Simulation summary

Ti2Ge [I4/mmm] | PET-MAD-S 1.6 (machine-learned potential) | volume per atom 15.9 Å^3/atom
InSiO<sub>3</sub> [P-31m] | r²SCAN+D3(BJ)-ATM | volume per atom 13.4 Å^3/atom
KMgSb [P4/nmm] | PET-OMAD-S (machine-learned potential) | volume per atom 31.1 Å^3/atom [experimental value: volume 31.65 Å³/atom (diffraction)]
CaPbZr<sub>2</sub>O<sub>6</sub> [Imm2] | DFT (r2SCAN) | volume per atom 13.6 Å^3/atom
Fe<sub>3</sub>Ir [Pm-3n] | r²SCAN-L | volume per atom 12.9 Å^3/atom
Rb<sub>2</sub>AlH<sub>5</sub> [P4/mmm] | DFT (LDA) | volume per atom 15.9 Å^3/atom
GaAl<sub>2</sub>P<sub>2</sub>Sb [I-4m2], (001)-plane biaxial strain: +3% | PET-OMat-S (machine-learned potential) | volume per atom 24.4 Å^3/atom
Sc<sub>6</sub>Sn<sub>2</sub>SiTe<sub>3</sub> [C2/m], at a pressure of 1.5 GPa | DFT (r2SCAN) | volume per atom 24.4 Å^3/atom
tetraphosphorus triselenide (P<sub>4</sub>Se<sub>3</sub>) [Pnma] | rVV10 | volume per atom 26.6 Å^3/atom
spinel cadmium gallate [Fd-3m] | DFT-PBEsol | volume per atom 11.4 Å^3/atom
RbCsPb2As2 [C2/m] | hybrid DFT (HSE06) | volume per atom 36.6 Å^3/atom
ordered Mg<sub>0.25</sub>Cd<sub>0.75</sub>O [Cmmm] | r²SCANh | volume per atom 12.2 Å^3/atom
CsK2Co3Se6 [C2/m] | DFT (LDA) | volume per atom 20.9 Å^3/atom
InGa<sub>3</sub>NAs<sub>3</sub> [Pm] | DFT-PBEsol | volume per atom 20.5 Å^3/atom
Ba<sub>2</sub>La<sub>4</sub>SO<sub>7</sub> [R3m], (0001)-plane biaxial strain: +1.5% | DFT (r2SCAN) | volume per atom 22.1 Å^3/atom
CsRbLi<sub>2</sub>HfSe<sub>4</sub> [P2] | DFT-PBEsol | volume per atom 29.9 Å^3/atom
PtAg<sub>3</sub> [Pm-3m], at a pressure of 2 GPa | hybrid DFT (HSE06) | volume per atom 16.6 Å^3/atom
Mn2GeSe4 [Cmmm] | hybrid DFT (HSE06) (remark: not the ground state) | volume per atom 22.4 Å^3/atom [experimental value: Mn2GeSe4 (Pnma): volume 23.35 Å³/atom (diffraction)]
HfPbO<sub>4</sub> [I4<sub>1</sub>md] | DFT-PBEsol | volume per atom 13.3 Å^3/atom
Sc<sub>2</sub>AsSe [C2/m] | mBEEF | volume per atom 20.8 Å^3/atom
NaLiMgTe<sub>2</sub> [P3m1] | DFT (r2SCAN) | volume per atom 28.1 Å^3/atom
rhombohedral barium bismuthate, uniaxial [0001] strain of +0.8% | DFT-PBEsol | volume per atom 16.4 Å^3/atom [experimental value: unstrained BaBiO3 (R-3): volume 16.52 Å³/atom (diffraction)]
stibnite antimony trisulfide | r²SCAN+D3(BJ) | volume per atom 24.6 Å^3/atom [experimental value: volume 24.30 Å³/atom (diffraction)]
zircon-type hafnium silicate, (001)-plane biaxial strain: +1% | DFT (LDA) | volume per atom 10.6 Å^3/atom [experimental value: unstrained HfSiO4 (I41/amd): volume 10.73 Å³/atom (diffraction)]
CdBeSeTe [Pmm2] | DFT (r2SCAN) | volume per atom 25.4 Å^3/atom
MgSnO3 [Cmcm] | DFT-PBEsol | volume per atom 10.9 Å^3/atom
VTiS<sub>3</sub>Se [P3m1] | rVV10 | volume per atom 19.5 Å^3/atom
SnGeTiO<sub>6</sub> [P312] | LAK | volume per atom 10.7 Å^3/atom
FeSi-type RuSi [P213], +3% uniaxial strain along [001] | DFT-PBEsol | volume per atom 13.0 Å^3/atom
SrSe<sub>4</sub> [C2/c] | DFT (r2SCAN) | volume per atom 27.4 Å^3/atom
Ba<sub>2</sub>BiTaO<sub>6</sub> [C2/m], (100)-plane biaxial strain: +1% | PET-OMat-S (machine-learned potential) | volume per atom 16.4 Å^3/atom
SrMgSe2 [R-3m], +1.5% biaxial strain in the (0001) plane | DFT-PBEsol | volume per atom 25.2 Å^3/atom